Computed values

Within GW (G0W0 from HSE06), HgCuAgGeS$_{4}$ [I-4, no. 82] is found to have a calculated least direct gap of 1.32 eV, a calculated band gap with spin-orbit coupling of 1.29 eV and a calculated least direct gap with spin-orbit coupling of 1.29 eV.
In the lab, Cu3NbSe4 (P-43m) shows a smallest direct gap of 2.45 eV (powder, optical absorption) and a band gap of 2.14 eV (powder, optical absorption). sulvanite-type copper niobium selenide was studied in GW (G0W0 from r²SCAN), where its calculated least direct gap equals 2.77 eV, its calculated band gap with spin-orbit coupling equals 2.31 eV and its calculated least direct gap with spin-orbit coupling equals 2.74 eV.
Within GW (G0W0 from HSE06), SnZnCuAgTe$_{4}$ [I-4, no. 82] is found to have a calculated least direct gap of 0.65 eV.
In the lab, TiLaKO4 (P4/nmm) shows a band gap of 4.09 eV (powder). Within GW (G0W0 from r²SCAN), TiLaKO$_{4}$ [P4/nmm, no. 129] is found to have a calculated least direct gap of 4.57 eV, a calculated band gap with spin-orbit coupling of 4.45 eV and a calculated least direct gap with spin-orbit coupling of 4.55 eV.